Simulation summary

- Cs2FI (space group P4/mbm): SevenNet-0 (machine-learned potential) B_0 16 GPa
- mercury gallium sulfide (HgGa2S4) (space group I-4), at the lattice parameters of HgGa2Se4: PBE B_0 22 GPa; vs lab value: HgGa2S4 (defect chalcopyrite, I-4): bulk modulus = 48.1 GPa (powder, high-pressure experiment)
- SnSi5C6 (space group P31m): PET-OMAD-S+D3(BJ) (machine-learned potential) B_0 205 GPa
- Al4NPAs2 (space group R3m): PET-OMat-S (machine-learned potential) B_0 82 GPa
- Ge9Si (space group I-4m2): PET-OMAD-S (machine-learned potential) B_0 67 GPa
- full-Heusler VMn2Al: PBEsol (remark: doubtful) B_0 207 GPa
- ZrSSe (space group P3m1): PBE+D3(BJ) B_0 38 GPa
- RbAgS (space group P4/nmm): PET-MAD-S 1.6 (machine-learned potential) B_0 29 GPa
- Nb (space group Im-3m): GFN1-xTB (tight binding) B_0 99 GPa; vs lab value: bulk modulus = 171.8 GPa (bcc, 298 K, derived from single-crystal elastic constants)
- stannite Cu2ZnGeS4 (space group I-42m): PET-MAD-S 1.6 (machine-learned potential) B_0 76 GPa
- trigonal tellurium: CHGNet 0.3.0 (machine-learned potential) (remark: doubtful: it relaxed to a cell whose proportions differ from the given one's by over 8%) B_0 19 GPa; vs lab value: bulk modulus = 23 GPa (298 K, isothermal)
- HfMoN2 (space group P-6m2): PET-OMat-S (machine-learned potential) B_0 299 GPa
- rock-salt LiBr (space group Fm-3m): PET-OMAD-S+D3(BJ) (machine-learned potential) B_0 31 GPa; vs lab value: bulk modulus = 23.5 GPa (ultrasonic)
- FeIr2Ni4Ge (space group P4/mmm): PBE B_0 217 GPa
- Pd4Al3Pb (space group R3): PET-MAD-S 1.6 (machine-learned potential) B_0 127 GPa
- ordered Ge1.5Si1.5N4 (space group R3): PET-OMAD-S (machine-learned potential) B_0 223 GPa